* tetragonal K2SrSnS4 (space group I-42m): r²SCAN reciprocal of the direction-averaged inverse hole effective mass 1.546 m_0
* ZnO (space group I4/m): r²SCAN volume per atom 14.0 Å³/atom [experiment: ZnO (P63mc): volume 11.90 Å³/atom (298 K, diffraction)]
* tetragonal Ni2PtMn (space group P4/mmm), on the lattice of Ni2PtPd: r²SCAN DOS within ~0.2 eV of EF 0.542 states/eV per atom, mean Fermi speed 4.351 10⁵ m/s, spin polarization near EF -33.45 %, highest spin magnetic moment among all atomic sites 3.903 Bohr magnetons
* VMo3Ga2C2 (space group P3m1): HSE calculated E_gap 0.00 eV
* triclinic Cd2Al2SiGeN6 (space group P1): HSE Γ-point frequency of the computational cell's topmost phonon branch 895.5 cm^-1, ΔE_mix vs. P21 CdAlSiN3 and P21 CdAlGeN3 2.451 meV atom⁻¹
* Mg2CdTe3 (space group Cmc21): SOGGA11-X calculated direct band gap 4.311 eV
* InSb-I: HSE calculated E_gap 0.25 eV [experiment: band gap 0.17 eV (zincblende, 300 K)]
* rhombohedral Cd7S2Se2Te3 (space group R3m): GGA-PBEsol bulk elastic modulus 48 GPa
* rock-salt BaO (space group Fm-3m): DFT-LDA volume per atom 20.4 Å³/atom
* orthorhombic AgHSe (space group Aem2), +2% biaxial strain in the (100) plane: rVV10 (remark: without LO-TO splitting) maximum zone-center phonon frequency (no LO-TO splitting) 2214 cm^-1
* monoclinic Cu5In (space group P2/m): r²SCAN ρ 9.184 g/cm3, mean distance to the closest neighbouring atom 2.552 angstrom, mean nearest-neighbour (NN) distance of indium for a coordination number of 12 2.683 angstrom
* ZrSn2Te6 (space group P-31m): r2SCAN+rVV10 (remark: doubtful: it relaxed to a cell whose proportions differ from the given one's by over 8%) volume per atom 32.3 Å³/atom
* SrPbF6 (space group R-3): GGA-PBEsol (remark: doubtful: the cells may differ in a second way, such as a distortion that only some of them made, so their differences needn't come from the stated change) static dielectric constant ε0 5.3
* orthorhombic YGa (space group Cmcm): GGA-PBEsol bulk elastic modulus 73 GPa
* TiNbMoSi (space group P4mm): r2SCAN+rVV10 E_f -0.39 eV per atom
* hexagonal CaS (space group P6_3/mmc), -1% uniaxial strain along [11-20]: MACE-MPA-0 (machine-learned potential) energy difference ΔE with respect to the unstrained lattice 0.595 meV atom⁻¹, uniaxial normal stress (compression negative) -0.809 GPa